DFT results

DFT-PBEsol run on CuAg3 (P4/mmm, no. 123) finished: elastic constant C33 = 144.9 GPa, elastic constant C44 = 58.28 GPa, Poisson's ratio (Hill average) = 0.363, longitudinal speed of sound in a polycrystal = 4.122 km/s, transverse speed of sound in a polycrystal = 1.912 km/s, elastic Debye temperature = 258.0 K
DFT-HSE06 run on Ga7Cu (Fm-3m, no. 225) finished: volume = 17.2 Å³ per atom
DFT-HSE06 run on Pt2CsFr3H4 (Amm2, no. 38), (100) in-plane biaxial strain of +1.5% finished: volume = 28.8 Å³ per atom
CAM-B3LYP run on Pb7STe6 (R-3m, no. 166) finished: calculated smallest direct gap = 3.227 eV
DFT-PBEsol run on PdRuSi2 (Pmc21, no. 26) (remark: without LO-TO splitting) finished: highest zone-center phonon frequency = 457 cm⁻¹
PBEsol+D3 run on Al2GaPAs2 (I-4m2, no. 119), (001) in-plane biaxial strain of +3.6% finished: calculated band gap = 0.92 eV
DFT-HSE06 run on PbSnNi6 (Cmmm, no. 65) finished: bulk modulus = 171 GPa
CHGNet 0.3.0 (machine-learned potential) run on AgNaF2 (P21/m, no. 11), uniaxial [100] strain of +2% finished: volume = 14.4 Å³ per atom
DFT-r2SCAN run on ScLiSTe (Cc, no. 9) finished: volume = 27.9 Å³ per atom
DFT-PBEsol run on Zr4V3CrGe4 (C2/m) (remark: without LO-TO splitting) finished: highest zone-center phonon frequency = 311 cm⁻¹
DFT-r2SCAN run on In (I4/mmm) finished: volume = 26.3 Å³ per atom [experiment: volume = 26.14 Å³/atom (diffraction)]
HISS run on CaKCsBrI3 (Imm2, no. 44) (remark: doubtful) finished: hole mass (harmonic mean over directions) = 1.915 m_e
EV93 run on ClF (P21/c), at 1.5 GPa finished: calculated smallest direct gap = 2.586 eV
DFT-PBEsol run on HgPb3Te4 (Pm, no. 6) (remark: without LO-TO splitting) finished: highest zone-center phonon frequency = 127 cm⁻¹
PET-OMat-S (machine-learned potential) run on Li2Sr2PBi (P-6m2, no. 187) finished: formation energy = -0.85 eV per atom
rVV10 run on BiAlSe (P21/m, no. 11), uniaxial [010] strain of -2.4% finished: lowest optical phonon at the zone centre (negative if imaginary) = 43.73 cm⁻¹
WC run on In7As2Sb5 (R3m, no. 160) finished: calculated band gap = 0.00 eV
BLYP+U run on AlCuC4N4 (P-43m, no. 215) finished: mean electronic relative permittivity = 2.511, long-wavelength refractive index (mean over directions) = 1.585, birefringence (extraordinary less ordinary index) = 0.000
CHGNet 0.3.0 (machine-learned potential) run on kesterite SnZnAgCuS4 finished: highest zone-centre vibration of the computed cell = 271.0 cm⁻¹, energy of mixing from Cu2ZnSnS4 and Ag2ZnSnS4 in the I-42m structure = -0.184 meV/atom
HLE16 run on monoclinic Cu2GeS3 (Cc), -0.8% uniaxial strain along [001] finished: calculated band gap = 0.83 eV [experiment: unstrained Cu2GeS3 (Cc): band gap = 1.59 eV (exciton photoluminescence)]
DFT-HSE06 run on AlNbTiC (P63mc, no. 186) finished: calculated band gap = 0.00 eV
AM05 run on Ru2SrSiP (I4mm, no. 107) finished: volume = 17.3 Å³ per atom
DFT-r2SCAN run on ZrRuAl2 (Cmcm) finished: volume = 17.0 Å³ per atom
DFT-r2SCAN run on orthorhombic IrV, uniaxial [100] strain of -1.5% (remark: without LO-TO splitting) finished: highest zone-center phonon frequency = 362 cm⁻¹